According to r²SCAN, Sr2GeO3 (space group P63) has a magnetic moment of 0.00 μB/atom.
At the r2SCAN+rVV10 level, bismuth arsenide (Bi2As) (space group C2/m) shows a ρ of 8.85 g/cm³, a ΔE vs. competing phases of 51 meV atom⁻¹, an atomization energy per atom of 2.70 eV/atom and an electronic density of states at the Fermi level N(E_F) of 0.08 per eV per atom.
According to r²SCAN, Cr4O7 (space group P-1) has a heat of formation of -2.29 eV/atom.
At the r2SCAN+rVV10 level, Rh2OS2 (space group P3221) shows a cell volume per atom of 13.7 Å^3/atom.
Measurements on La3MnBi5 (P63/mcm) find a volume of 29.46 Å³/atom (193 K, diffraction). At the r²SCAN level, La3MnBi5 intermetallic (space group P63/mcm) shows a cell volume per atom of 30.3 Å^3/atom.
At the r²SCAN level, sodium osmium fluoride (Na2OsF7) (space group P21/c) shows a largest atomic magnetic moment of 1.40 Bohr magnetons, a saturation magnetisation μ_0M_s of 0.00 T and a magnetic energy difference ΔE = E_other − E_FM (lowest-energy other order) of -1 meV per magnetic atom.
According to r2SCAN+rVV10, aluminum zirconium sulfide (Al2ZrS5) (space group I41/amd) has a theoretical lowest direct bandgap of 0.70 eV.
At the r2SCAN+rVV10 level, Cu2HgRuSe4 (space group P21) shows a heat of formation of -0.27 eV/atom.
According to r²SCAN, ScNi4Si3 (space group Cm) has a heat of formation of -0.66 eV/atom.
According to r²SCAN, AuBO2 (space group P21) has a ρ of 9.16 g/cm³, a ΔE vs. competing phases of 52 meV atom⁻¹, an atomization energy per atom of 5.39 eV/atom and an electronic density of states at the Fermi level N(E_F) of 0.10 per eV per atom.
According to r²SCAN, strontium bismuth ruthenium oxide (Sr2Bi3RuO12) (space group C2) has a magnetic moment of 0.00 μB/atom.
At the r²SCAN level, a (10-11) slab of iron boride (Fe7B3) (space group P63mc) shows a surface energy of 2.58 J/m^2.
According to r²SCAN, manganese gallium phosphide (Mn2Ga6P) (space group P-421m) has a cell volume per atom of 17.3 Å^3/atom.
At the r²SCAN level, SrBeSi5 (space group Cmc21) shows a cell volume per atom of 18.9 Å^3/atom.
At the r2SCAN+rVV10 level, Li2TlBi intermetallic (space group P63/mmc) shows a heat of formation of -0.39 eV/atom.
At the r2SCAN+U level, MgMnScO4 (space group P2/m) shows a largest atomic magnetic moment of 3.23 Bohr magnetons, a saturation magnetisation μ_0M_s of 0.00 T and a magnetic energy difference ΔE = E_other − E_FM (lowest-energy other order) of -55 meV per magnetic atom.
According to r²SCAN, Fe4Rh3Pd intermetallic (space group P4/mmm) (remark: the magnetic order is undecided) has a magnetic moment of 2.09 μB/atom.
According to r2SCAN+rVV10, titanium ruthenium phosphide (TiRu2P3) (space group Pnma) (ISPIN = 1) has a theoretical band gap of 0.00 eV.
At the r²SCAN level, cobalt palladium silicide (CoPd7Si4) (space group P-62m) shows a cell volume per atom of 13.9 Å^3/atom.
According to r2SCAN+rVV10, Sc2MgGeP4 (space group P2/m) has a cell volume per atom of 20.0 Å^3/atom.
At the r²SCAN level, ruthenium rhenium oxide (RuReO6) (space group R-3) shows a heat of formation of -1.32 eV/atom.
At the r2SCAN+rVV10 level, MgFe3Cu2Al4 intermetallic (space group P4/mmm) (ISPIN = 1) shows a cell volume per atom of 12.4 Å^3/atom.
According to r²SCAN, Ti2NbAl2 intermetallic (space group Imm2) has a heat of formation of -0.35 eV/atom.
According to r2SCAN+rVV10, a (010) slab of molybdenum sulfide (MoS4) (space group Pm) has a surface energy of 0.11 J/m^2.